Computed values

| formula | symmetry | case | experiment | theory | remark | result |
|---|---|---|---|---|---|---|
| SnPt2Er | P63/mmc | - | - | r2SCAN | - | energy release (−ΔE) on reactive uptake of O2 9.86 eV per molecule; O2 uptake by weight in the first reaction step 2.4 % |
| CsCdAuTe2 | Cmme | - | - | HSE06 | - | calculated energy band gap 2.57 eV |
| PbCsI3 | P63/mmc | - | - | r2SCAN+rVV10 | - | magnetic moment per atom 0.00 Bohr magnetons per atom |
| SnCdSBr2 | Cmcm | - | - | G0W0 from r2SCAN, before the exciton | - | calculated G₀W₀ quasiparticle gap (excitonic effects neglected) 3.49 eV |
| CoF2·2H2O | C2/m | - | - | r2SCAN+rVV10 | - | volume 8.1 Å³ per atom |
| CrFeBr6 | Fdd2 | transition: Curie | - | PBE+U linear response | - | θCW (linear response) -107 K |
| WCs2F6 | C2/m | - | - | PBE | - | enthalpy of formation -2.66 eV atom⁻¹ |
| MnCo3F12 | C2/c | - | - | r2SCAN+U | - | enthalpy of formation -2.29 eV atom⁻¹ |
| CuLu2O4 | Cmce | - | - | r2SCAN | - | density 9.47 g/cm^3; E_coh 6.36 eV atom⁻¹ |
| Mn3Ba2As4 | P21/m | - | - | r2SCAN | - | volume 24.6 Å³ per atom |
| TlHgSi5As3 | P3m1 | - | - | r2SCAN+rVV10 | - | magnetic moment per atom 0.00 Bohr magnetons per atom |
| MgLuYbSi2 | Cmmm | - | - | r2SCAN | the magnetic order is undecided | magnetic moment per atom 0.00 Bohr magnetons per atom |
| Co2SrBaO6 | P4/mmm | - | - | r2SCAN | - | density 6.32 g/cm^3; energy above the lowest-energy combination of other phases 144 meV atom⁻¹; E_coh 4.93 eV atom⁻¹; DOS at the Fermi level 0.53 per eV per atom |
| CuLuSe2 | P-4n2 | - | - | r2SCAN+D4 | - | volume 21.8 Å³ per atom |
| LiAlSe2 | I-42d | - | - | r2SCANh | - | enthalpy of formation -1.30 eV atom⁻¹ |
| Fe2SrO4 | Cmmm | - | Fe2SrO4 (P21/c): volume = 14.32 Å³/atom (diffraction) | r2SCAN+U | - | volume 12.7 Å³ per atom |